Simulation summary

Au2 Hg1 S2 Se2 Si1 [C2, No. 5], at the lattice parameters of Ag2HgSiS2Se2
functional: hybrid DFT (HSE06)
theoretical smallest direct gap: 2.273 eV

Ca1 F4 Ge1 [Amm2, No. 38]
functional: WC
theoretical smallest direct gap: 4.675 eV

Al2 Cu3 O6 Sc1 [P-3m1, No. 164]
functional: GW (G0W0@PBEsol)
theoretical smallest direct gap: 3.395 eV

tetragonal zircon bismuth vanadium tetraoxide
functional: hybrid DFT (HSE06)
theoretical smallest direct gap: 3.734 eV

LiIO3 [Pmn21]
functional: hybrid DFT (HSE06)
theoretical smallest direct gap: 4.256 eV
median energy of the optical transitions: 8.087 eV

S2 Sb2 Se1 [R3m, No. 160]
functional: PBEsol+D3(BJ)
theoretical smallest direct gap: 0.451 eV
measured: S2 Sb2 Se1 (alloy, Pnma): band gap 1.42 eV (film, optical transmission)

CsNaSn2O3 [C2]
functional: DFT-PBEsol
theoretical smallest direct gap: 1.721 eV

Ba2HgP2 [I4/mmm]
functional: DFT-PBEsol
theoretical smallest direct gap: 0.669 eV

Li4 S4 Se1 Te1 [C2/m, No. 12]
functional: hybrid DFT (HSE06)
theoretical smallest direct gap: 2.079 eV

K3 Lu1 Nb2 O8 [P-3m1, No. 164]
functional: hybrid DFT (HSE06)
theoretical smallest direct gap: 6.080 eV

hexagonal La2O3 [P-3m1], -3% uniaxial strain along [11-20]
functional: hybrid DFT (HSE06)
theoretical smallest direct gap: 5.462 eV
measured: La2O3 (C-form, Ia-3): optical gap 5.6 eV (film, onset of strong absorption, UV absorption edge)

Li2ZrO3 [Cmmm]
functional: hybrid DFT (HSE06)
theoretical smallest direct gap: 5.837 eV
measured: Li2ZrO3 (C2/c): smallest direct gap 5.5 eV (powder, UV-vis diffuse reflectance)

In2Ga2BN5 [R3m]
functional: PBE0
theoretical smallest direct gap: 2.170 eV

B2 potassium hydride
functional: hybrid DFT (HSE06)
theoretical smallest direct gap: 4.728 eV

C2 Si1 Zr1 [P3m1, No. 156], (0001) plane strained biaxially by -2.4%
functional: QSGW
theoretical smallest direct gap: 0.786 eV

Cs2Cd2SSe2 [C2/m], +1% biaxial strain in the (100) plane
functional: RS-DDH
theoretical smallest direct gap: 2.866 eV